DFT results

C10H16N2O3Se4 (space group C2/c, monoclinic), at the lattice parameters of C10H16N2O3S4 by r2SCAN+D3(BJ) (remark: without LO-TO splitting) → ω_max(Γ) 3221 cm⁻¹
TiAgGa (space group P63/mmc, hexagonal), +1.5% (0001) biaxial strain, out-of-plane dimension fixed by DFT-PBEsol (remark: doubtful) → E_strain 6.537 meV atom⁻¹
Cu2Sn2P3Sb (space group C2, monoclinic) by MACE-MPA-0 (machine-learned potential) → isotropic shear modulus μ (Hill approximation) 18.79 GPa, Hill Young's modulus E_H 50.55 GPa, Poisson's ratio ν_H in the Hill approximation 0.346, longitudinal wave speed c_L in a polycrystal 3.956 km/s, transverse sound velocity v_t of the polycrystalline aggregate 1.922 km/s, Debye temperature from elastic constants 224.0 K
bismuth orthoniobate (space group Cmc21, orthorhombic) by WC (remark: doubtful: it includes the strain energy of another functional's geometry) → E_form -2.19 eV per atom
YTaS4 (space group P2/m, monoclinic) by HSE06+D3(BJ) (remark: without LO-TO splitting) → ω_max(Γ) 371 cm⁻¹
Cd7S6Te (space group R-3m, rhombohedral) by DFT-PBEsol → E_form -0.49 eV per atom
SnSi3O8 (space group C2, monoclinic) by DFT (LDA) → average electron effective mass 0.74 mₑ
TaWIr6 (space group P-6m2, hexagonal) by LAK (remark: doubtful: it includes the strain energy of another functional's geometry) → E_form -0.57 eV per atom
elemental nitrogen (space group C2/c, monoclinic), external pressure of 6 GPa by HSE06+D3 → average electron effective mass 1.31 mₑ
cotunnite-type SnCl2 (space group Pnma) by DFT (LDA) → volume 24.2 Å3/atom; vs experiment: volume = 26.49 Å³/atom (diffraction)
NbAu2 (space group P6/mmm, hexagonal), (0001) biaxial strain, ε = +3% by DFT-PBEsol (remark: doubtful) → electronic density of states near the Fermi level (within about 0.2 eV) 0.324 states/eV per atom, mean Fermi velocity ⟨v_F⟩ 5.312 10⁵ m/s
RbKSc2As2O (space group I4mm, tetragonal) by DFT-HSE06 (remark: doubtful: it includes the strain energy of another functional's geometry) → E_form -1.65 eV per atom
In3GaAs2Sb2 (space group Amm2, orthorhombic) by N12 → calculated bandgap energy 0.00 eV
IrPt2PdSi4 (space group Pm, monoclinic) by PET-OMAD-S (machine-learned potential) → bulk modulus 190 GPa
NaBa2O6I (space group Fm-3m) by WC → calculated bandgap energy 2.33 eV
Ta3Ti2W3 (space group Immm, orthorhombic), +1.6% axial strain in the [001] direction by WC → electronic density of states near the Fermi level (within about 0.2 eV) 1.065 states/eV per atom
Fe9Al2Si (space group P-3m1, trigonal) by DFT-PBEsol → transverse sound velocity v_t of the polycrystalline aggregate 3.024 km/s, Debye temperature from elastic constants 448.9 K
MgCo2AsP (space group Cm) by DFT (LDA) (remark: doubtful: it includes the strain energy of another functional's geometry) → energy per atom referenced to the I4mm atomic arrangement -7.423 meV atom⁻¹
CdMoN2 (space group P63mc) by PET-OMAD-S (machine-learned potential) → elastic stiffness coefficient c44 58.00 GPa, Poisson's ratio ν_H in the Hill approximation 0.299, longitudinal wave speed c_L in a polycrystal 6.347 km/s, transverse sound velocity v_t of the polycrystalline aggregate 3.398 km/s, Debye temperature from elastic constants 498.2 K
CaSF (space group C2/m, monoclinic) by DFT-HSE06 → calculated smallest direct gap 3.695 eV, isotropic shear modulus μ (Hill approximation) 17.18 GPa, Hill Young's modulus E_H 45.91 GPa, Poisson's ratio ν_H in the Hill approximation 0.336, longitudinal wave speed c_L in a polycrystal 5.116 km/s, transverse sound velocity v_t of the polycrystalline aggregate 2.544 km/s
Sr4Hf3O10 (space group I4/mmm, tetragonal), (110) biaxial strain, ε = -0.5% by MACE-MPA-0 (machine-learned potential) → volume 14.6 Å3/atom
SbSe2 (space group C2/m, monoclinic), initialized in the C2 phase by PET-MAD-S 1.6 (machine-learned potential) (remark: doubtful: it includes the strain energy of another functional's geometry) → energy difference ΔE with respect to the C2/m phase 0.24 meV atom⁻¹
Cd2WMoN4 (space group P-6m2, hexagonal) by AM05 → E_form -0.37 eV per atom
AgScPt2Ga2 (space group P-3m1) by SCAN (remark: doubtful: it includes the strain energy of another functional's geometry) → E_form -0.86 eV per atom
kyanite (Al2SiO5) (space group P-1, triclinic), +3% [010] uniaxial strain, lateral dimensions fixed by GW (G0W0@HSE06) → calculated smallest direct gap 8.948 eV; vs experiment: unstrained Al2SiO5 (kyanite, P-1): band gap = 9.4 eV (300 K, normal-incidence specular reflectance)
L12 ScIr3 by DFT-r2SCAN → electronic density of states near the Fermi level (within about 0.2 eV) 0.978 states/eV per atom, mean Fermi velocity ⟨v_F⟩ 4.101 10⁵ m/s, isotropic shear modulus μ (Hill approximation) 121.3 GPa, Hill Young's modulus E_H 315.6 GPa, elastic stiffness coefficient c11 354.6 GPa, elastic stiffness coefficient c12 219.4 GPa
Mn2Pd3Al (space group P4mm, tetragonal), collinear AFM, moments changing sign from one (101) plane to the next by MS-PBEl → electronic density of states near the Fermi level (within about 0.4 eV) 0.425 states/eV per atom, maximum spin magnetic moment on a single atom 3.979 μ_B
Ga4SeS3 (space group Cmmm, orthorhombic) by DFT-PBEsol → calculated bandgap energy 0.00 eV
Pt2Ga2Sn (space group P-3m1, trigonal) by PET-OMat-S (machine-learned potential) → bulk modulus 117 GPa
InB2N2As (space group Fmm2, orthorhombic) by DFT (LDA) (remark: doubtful: it includes the strain energy of another functional's geometry) → E_form -0.32 eV per atom
Hg4Zn2S3Te3 (space group P3m1, trigonal) by SOGGA → elastic stiffness coefficient c44 13.32 GPa, Poisson's ratio ν_H in the Hill approximation 0.360, longitudinal wave speed c_L in a polycrystal 3.265 km/s, transverse sound velocity v_t of the polycrystalline aggregate 1.527 km/s, Debye temperature from elastic constants 170.0 K
ZnHg4S2Se3 (space group Imm2, orthorhombic) by PET-MAD-S 1.6 (machine-learned potential) → isotropic shear modulus μ (Hill approximation) 15.47 GPa, Hill Young's modulus E_H 42.23 GPa, Poisson's ratio ν_H in the Hill approximation 0.365, longitudinal wave speed c_L in a polycrystal 3.168 km/s, transverse sound velocity v_t of the polycrystalline aggregate 1.462 km/s, Debye temperature from elastic constants 163.8 K